DFT results

## Cu2WP2Cl2, sheet
GGA-PBE results
remark: doubtful
electron affinity χ: 3.7 eV

## ordered AlTe0.5Se0.5, 2D form
GGA-PBEsol results
remark: doubtful
electron affinity χ: 3.7 eV

## Ga3PAs2(100) surface (space group Imm2), 7.9 Å thin film
HSE03 results
electron affinity χ: 3.8 eV

## SiO2, film, in (001) orientation,, with a thickness of about 9 Å
SCAN results
electron affinity χ: 4.5 eV

## InAlN2 (space group P3m1), (11-20) surface, 6.6 Å film
PBE+D3(BJ) results
electron affinity χ: 4.2 eV

## rutile HfO2(001) surface, 6.4 Å thin film
revTPSS results
electron affinity χ: 2.0 eV
lab value: HfO2 (phase not stated): electron affinity = 2.5 eV

## α-GeSe (space group Pnma), 2D form, N = 4 layers
HSE06@PBE results
electron affinity χ: 3.5 eV
lab value: GeSe (Pnma): electron affinity = 4.27 eV (ionisation energy less the band gap)

## Ge6SiC(11-20) surface (space group P3m1), 7.7 Å thin film
GGA-PBE results
electron affinity χ: 4.3 eV

## Hg2Zn3S4Se(010) surface (space group Imm2), 4.0 Å thin film
HSE06 hybrid DFT results
electron affinity χ: 3.3 eV

## Si3N4, film, in (0001) orientation,, with a thickness of about 7 Å
GGA-PBE results
electron affinity χ: 3.8 eV

## alpha-Hg2MoO4 (space group C2/c), sheet, 2 layers
r2SCAN+rVV10 results
electron affinity χ: 4.8 eV

## rutile ZnF2(110) surface, 13.6 Å thin film
PBE+D3(BJ) results
electron affinity χ: 5.0 eV

## monoclinic InNbO4(001) surface, 10.4 Å thin film
GGA-PBE results
electron affinity χ: 4.2 eV

## ordered W0.5Mo0.5Se2 (space group Pmmn), 2D form, N = 2 layers
HSE06 hybrid DFT results
electron affinity χ: 3.7 eV

## aluminum nitride AlN (space group Fm-3m), (110) facet, 7.2 Å thin film
DFT-LDA results
electron affinity χ: 3.9 eV
lab value: AlN (wurtzite, P63mc): electron affinity = 1.9 eV (298 K)

## As2Te3, neutral vacancy on the tellurium sublattice (VTe) (site 2 of 2) in a sheet, periodic cell with 30 atoms
GGA-PBEsol results
remark: doubtful: it relaxed to a cell whose proportions differ from the given one's by over 8%
electron affinity χ: 3.8 eV

## Pb2TeS (space group R-3m), (11-20) surface, 8.7 Å film
HSEsol results
electron affinity χ: 3.5 eV

## B1 MgO(110) surface, 13.4 Å thin film
LAK results
electron affinity χ: 2.4 eV
lab value: MgO (Fm-3m): electron affinity = 1 eV

## ordered Zr0.75Ti0.25Se2 (space group Pmm2), 2D form, 1L
DFT-LDA results
remark: doubtful
electron affinity χ: 5.6 eV

## Sn2SiGeSe8, 2D form
PBEsol+D3(BJ) results
electron affinity χ: 5.5 eV

## Cr2AsPS8, 2D form
GGA-PBEsol results
electron affinity χ: 5.6 eV

## Zn2PI (space group R3m), 2D form, N = 4 layers
rev-vdW-DF2 results
remark: doubtful: the result may have an error that comes from the set-up or the analysis
electron affinity χ: 3.4 eV

## SnZnSeTe(11-20) surface (space group R3m), 6.1 Å thin film
GGA-PBEsol results
electron affinity χ: 4.3 eV

## delta-CsPbI3 (space group Pnma), (010) surface, 7.1 Å film
revPBE results
electron affinity χ: 3.1 eV

## tungsten sulfide WS2, 2D form
GGA-PBE results
electron affinity χ: 3.9 eV

## antifluorite Li2O(111) surface, 8.0 Å thin film
HSE06@PBE results
electron affinity χ: 0.9 eV

## lithium aluminum sulfide LiAlS2 (space group R3m), (11-20) facet, 9.4 Å thin film
GGA-PBEsol results
electron affinity χ: 4.0 eV

## B1 PbSe(110) surface, 17.4 Å thin film
GGA-PBEsol results
electron affinity χ: 4.0 eV
lab value: PbSe (Fm-3m): electron affinity = 4.2 eV

## W3MoS7Te (space group Cm), 2D form, N = 2 layers
PBE+D3(BJ) results
remark: doubtful
electron affinity χ: 3.5 eV

## tin silicide SnSi2 (space group P3m1), (11-20) facet, H-passivated thin film, t = 8.3 Å
PW91 results
electron affinity χ: 3.5 eV

## orthorhombic ZnSiN2 (space group Pna21), (100) surface, 5.2 Å film
HSE06@PBE results
electron affinity χ: 2.9 eV

## ordered MoS1.5Se0.5 (space group P21/m), 2D form, N = 2 layers
LAK results
electron affinity χ: 4.5 eV